Computed values

| formula | space group | functional | remark | result | measured |
|---|---|---|---|---|---|
| Ni4GaSb3 | Pmm2 | DFT (r2SCAN) | - | net magnetic moment μ 0.00 μ_B/atom | - |
| orthorhombic Cu3PS2Se2 | Pmn21, no. 31 | DD-RSH-CAM with spin-orbit coupling | - | calculated band gap E_g 1.92 eV | - |
| triclinic Ba8Ga3 | P-1, no. 2 | DFT (PBEsol) | - | formation energy from the elements -0.21 eV per atom | - |
| triclinic CsIn2RbSb2Te2 | P-1, no. 2 | r2SCAN+rVV10 | - | formation energy from the elements -0.67 eV per atom | - |
| Ga8P8H3Cl3 | C2/m | r2SCAN+rVV10 | - | V/N 19.9 Å3/atom | - |
| orthorhombic GaY | Cmcm, no. 63 | DFT (r2SCAN) | - | formation energy from the elements -0.76 eV per atom | formation enthalpy -140 kJ/mol, or -0.74 eV/atom (powder, high-temperature direct synthesis calorimetry) |
| orthorhombic Cs2O4W(1 0 2) surface | Pnma, no. 62 | r2SCAN+rVV10 | - | γ_surf 0.32 J m⁻² | - |
| tetragonal AlGaN2(0 0 1) surface | P-4m2, no. 115 | DFT (r2SCAN) | - | γ_surf 3.37 J m⁻² | - |
| B3C3N2 | P-6m2 | DFT (r2SCAN) | - | formation energy from the elements -0.59 eV per atom | - |
| Pt4Zn11Al | C2/m | DFT (r2SCAN) | - | shear modulus of elasticity 62 GPa; Young's modulus (Y) 164 GPa | - |
| cubic AlGa3P4 | P-43m, no. 215 | DFT (r2SCAN) | - | net magnetic moment μ 0.00 μ_B/atom | - |
| monoclinic Mo4Ni3O15 | Cc, no. 9 | r2SCAN+U+rVV10 | - | density 5.66 g/cc | - |
| rhombohedral Ni11Th2Zn6(10-11) surface | R-3m, no. 166 | PET-MAD | - | MLIP molecular adsorption energy of N2 (MLIP-relaxed structures) -0.95 eV | - |
| orthorhombic Ga2SiTa(1 0 0) surface | Cmmm, no. 65 | DFT (PBEsol) | perhaps lowered by a distortion | γ_surf 0.77 J m⁻² | - |
| tetragonal GdN4NaSi2 | I-4, no. 82 | DFT (r2SCAN) | - | density 5.18 g/cc; energy above the convex hull of competing phases 42 meV/atom; cohesive energy (E_coh) 5.51 eV per atom | - |
| monoclinic CsS2Se3Ta2TeW | Cm, no. 8 | the RPA on formation and cohesion (on r2SCAN's orbitals) | - | RPA energy of formation ΔE_f -1.00 eV per atom | - |